Simulation summary

Calculations on ordered Cd₀.₈₇₅Zn₀.₁₂₅Se (P3m1) with SG4 yield a volume per atom of 27.5 A^3/atom.
With HSE, we obtain for HgCN2 (P21/c) a calculated minimum direct energy gap of 3.422 eV.
Calculations on LaFeMnSi₂ (F222) with GGA-PBEsol yield an electronic density of states near the Fermi level (within about 0.4 eV) of 0.769 states/eV per atom, a DOS spin polarization near E_F of -28.38 %, an ω_max(Γ) of the simulation cell of 405.2 cm-1 and a largest atomic spin magnetic moment of 2.121 μB.
Calculations on Sr₂OsO₆ (P3̄) with EV93 (remark: doubtful) yield an electron effective mass m* of 1.12 m_0.
With r²SCAN, we obtain for NaLa2TaO6 (P21/c) (remark: without LO-TO splitting) a highest phonon wavenumber at q = 0 (without LO–TO splitting) of 737 cm-1.
Calculations on IrCuZnAl (I4̄m2) with HSE yield a calculated band gap of 0.00 eV.
Calculations on NS (sulfur mononitride) (P2₁/c) with rVV10 yield a volume per atom of 16.6 A^3/atom.
With HSE, we obtain for Ca₆Se₃O₂ (C2/m) (-1% biaxial strain in the (001) plane) a calculated minimum direct energy gap of 1.005 eV.
In experiments on ZnO (P63mc), the volume is 11.90 Å³/atom (298 K, diffraction). With GGA-PBEsol, we obtain for wurtzite ZnO (P63mc) a volume per atom of 11.8 A^3/atom.
Calculations on BeZnCdS₂Se (P2₁) with r²SCAN yield an average ε_∞ of 5.677 and a polarization-averaged long-wavelength refractive index of 2.383.
With PET-OMAD-S (machine-learned potential), we obtain for CsCl-type YAl an isotropic shear modulus μ (Hill approximation) of 36.26 GPa, a Hill-averaged Young's modulus of 90.69 GPa, a single-crystal elastic constant C11 of 80.51 GPa, a single-crystal elastic constant C12 of 50.60 GPa, a single-crystal elastic constant C44 of 64.64 GPa and a ν (Hill average) of 0.251.
With r²SCAN, we obtain for Lu₃Si₂N₃O₄ (I4̄m2) an electron effective mass m* of 0.44 m_0.
Calculations on CaHfPt₂ (P4/mmm) with r2SCAN+rVV10 yield a formation energy from the elements of -1.06 eV per atom.
In the lab, Ba3In2O6 (I4/mmm) shows a band gap of 2.8 eV (tetragonal, powder). With r2SCAN0, we obtain for Ba₃In₂O₆ (I4/mmm) a calculated band gap of 3.06 eV.
Calculations on PbSTe (P6₃mc) with rVV10 (remark: without LO-TO splitting) yield a highest phonon wavenumber at q = 0 (without LO–TO splitting) of 187 cm-1.
With SevenNet-l3i5 (machine-learned potential), we obtain for Cr₃Al (Fm3̄m) (on the lattice of Co3Al) a softest optical mode frequency at q = 0 (negative if unstable) of -65.27 cm-1.